Crystal & Space group & System & Functional & Calculated bandgap [eV] & measured \\
\hline
Al$_{2}$GaN$_{3}$ & P3m1 & biaxial ε$_{∥}$ = -2%, (0001) plane & PBEsol & 2.8 & Al2GaN3 (alloy, P63mc): band gap = 4.87 eV (film, optical transmittance and reflectance) \\
zinc-blende boron phosphide & - & - & GW (G0W0@PBE) & 1.9 & band gap = 2.0 eV (zinc blende) \\